Calculated properties

With GGA-PBE, we obtain for Cd2AsBr in P3m1 (on the lattice of Cd2AsCl) (remark: without LO-TO splitting) an ω_max(Γ) of 205 cm^-1.
With LDA, we obtain for TiS in P63/mmc an E_form of -1.8 eV/atom. Experiment gives TiS (P63/mmc) a formation enthalpy of -65 kcal/mol (298 K).
Calculations on TaSiAs in P4/nmm with r²SCAN (remark: without LO-TO splitting) yield an ω_max(Γ) of 418 cm^-1. Measurements on TaSiAs (P4/nmm) find a highest zone-centre phonon of 420 cm⁻¹ (nanostructure, Raman).
Calculations on Si3GeC2 in Cc (+2.4% biaxial strain in the (001) plane) with GGA-PBEsol yield an E_strained − E_unstrained of 17.34 meV/atom and a mean in-plane stress σ∥ (positive = tensile) of 8.702 GPa.
With GGA-PBE, we obtain for MgPt4Sn in F-43m a density of states N(E) averaged over approximately EF ± 0.2 eV of 0.700 states/eV per atom.
Calculations on Cd4ZnTe5 in Imm2 (-2% biaxial strain in the (001) plane) with r²SCAN yield a largest Te–ligand distance in the first coordination shell of 2.834 Å and an out-of-plane strain ε⊥ for the (001) orientation of 2.552 %.
Calculations on GaB3As4 in R3m with LDA yield an E_form of 0.1 eV/atom.
Calculations on SrBaTi2O6 in Fm-3m with rigid-ion Morse (force field) yield an atomic volume of 12 Å^3/atom.
With r²SCAN, we obtain for Hf3TiO8 in Amm2 (remark: doubtful) a hole effective mass (harmonic mean over directions) of 1.617 m₀.
Calculations on CuInSTe in I212121 with rev-vdW-DF2 yield an atomic volume of 26 Å^3/atom.
Calculations on AgAlS2 in P3m1 (+1% uniaxial strain along [1-100]) with GGA-PBEsol (remark: doubtful) yield a hole effective mass (harmonic mean over directions) of 0.707 m₀.
With GGA-PBEsol, we obtain for SnSb in Pmna (-3% biaxial strain in the (001) plane, other dimensions held) (remark: doubtful: the k-mesh, or the interpolation on it, may be too coarse) a density of states N(E) averaged over approximately EF ± 0.2 eV of 0.509 states/eV per atom.